DFT results

[r2SCAN] SrPbCu₄O₆ (C2/m), -4.5% uniaxial strain along [100]: longest distance from Sr to its first shell of neighbours = 2.671 Å, mean transverse strain = 1.672 %
[HSE06] TaRhCu4 (F-43m) (remark: doubtful: it includes the strain energy of another functional's geometry): energy of formation = -0.1 eV/atom
[LDA] ε-Fe: volume = 10 Å³/atom; vs experimental value: Fe (Im-3m): volume 11.78 Å³/atom (298 K, diffraction)
[r2SCAN+rVV10] Hf₂VS₂Se₄ (P3m1): density of states within about 0.2 eV of the Fermi level = 0.237 states/eV per atom, spin polarisation near the Fermi level = 73.19 %, largest spin moment on one atom = 1.428 μB
[r2SCAN] LaLuV₂O₈ (I4̄m2), -2.4% biaxial strain in the (100) plane, other dimensions held: mean electron mass = 1.18 m_e
[r2SCAN] ordered Ge₀.₈₇₅Si₀.₁₂₅ (Cm), +0.75% uniaxial strain along [100]: lattice constant a = 13.32 Å, lattice constant b = 3.990 Å, lattice constant c = 6.893 Å, density = 4.941 g/cm³, mean distance to the nearest neighbour = 2.432 Å, shortest distance from Si to its first shell of neighbours = 2.411 Å
[HSE06] Hf2S2TeSe (Imm2), on the lattice of Re2S2TeSe: density of states within about 0.4 eV of the Fermi level = 0.142 states/eV per atom
[HSE06] SrNiAl2 (Cmcm): calculated band gap = 0.0 eV